## TiHfPb2O6 in P4/mmm
MACE-MPA-0 (machine-learned potential) results
volume: 13.5 Å³ per atom

## ZnGeN2 in R-3m
DFT-PBEsol results
remark: without LO-TO splitting
highest zone-center phonon: 868 cm⁻¹
lab value: ZnGeN2 (Pna21): highest zone-centre phonon = 785.9 cm⁻¹ (single crystal, polarized micro-Raman)

## CsAuHgTe2 in Cmme
MACE-MPA-0 (machine-learned potential) results
shear modulus (Hill average): 4.34 GPa
Young's modulus (Hill average): 11.87 GPa
Poisson's ratio (Hill average): 0.366
longitudinal speed of sound in a polycrystal: 1.767 km/s
transverse speed of sound in a polycrystal: 0.813 km/s
elastic Debye temperature: 79.96 K

## AlZr2O5 in Cmcm
DFT-HSE06 results
remark: doubtful: it includes the strain energy of another functional's geometry
formation energy: -3.22 eV per atom